compound & symmetry & system & measured & method & remark & result \\
\hline
Cu$_3$PSe$_4$ (copper selenophosphate) & P$\bar{4}$3m, #215 & ε$_{biax}$ = -0.5% in the (001) plane & unstrained Cu3PSe4 (Pmn21): volume = 20.45 Å³/atom (diffraction) & HSE06 & - & average volume per atom 20.7 Å3/atom \\
barium nickel oxide (BaNi$_4$O$_8$) & R$\bar{3}$m, #166 & - & - & LDA & - & average volume per atom 12.7 Å3/atom \\
ordered LiTa$_{0.5}$Nb$_{0.5}$O$_2$ & P$\bar{3}$m1, #164 & 2/2 superlattice & - & PBEsol+DMFT & - & max. long-lived d moment (PM state) 0.023 μB; largest instantaneous d-shell moment m$_{inst}$ 1.510 μB \\
intermetallic CuSn$_4$ & Ccce, #68 & - & - & PET-MAD-S 1.6 (machine-learned potential) & doubtful & E$_f$ 0.11 eV per atom \\
CaPdTe & P-6m2 & - & - & AM05+SOC & - & density of states within about 0.2 eV of the Fermi energy 0.231 states/eV per atom; average v$_F$ 4.209 10⁵ m/s \\
rock-salt ZrN & Fm-3m & +0.8% biaxial strain in the (110) plane & unstrained ZrN (Fm-3m): band gap = 0 eV (a metal, no gap) & HSE06 & - & calculated bandgap energy 0.00 eV \\
intermetallic ZrCdCu & P$\bar{6}$m2, #187 & - & - & PBEsol & without LO-TO splitting & highest Γ-point phonon frequency 196 cm^-1 \\
W$_2$SO$_5$ & P4mm, #99 & ε$_{biax}$ = +1.5% in the (110) plane & - & r²SCAN & - & average volume per atom 18.6 Å3/atom \\
intermetallic MoNi$_2$Ga & P4/mmm, #123 & - & - & r²SCAN+SOC & doubtful & average v$_F$ 3.480 10⁵ m/s \\
Zr5Ru3 & P4/mmm & -0.75% uniaxial strain along [110] & - & CHGNet 0.3.0 (machine-learned potential) & - & lowest zone-center optical phonon frequency (negative if imaginary) 27.56 cm^-1 \\
scandium indium gallium nitride (Sc$_3$In$_2$GaN$_6$) & P2/m, #10 & - & - & r²SCAN & without LO-TO splitting & highest Γ-point phonon frequency 638 cm^-1 \\
intermetallic MoNiAl$_2$ & Fm$\bar{3}$m, #225 & ε$_{biax}$ = +3% in the (001) plane & - & PBEsol & doubtful & energy relative to the unstrained structure 15.97 meV/atom \\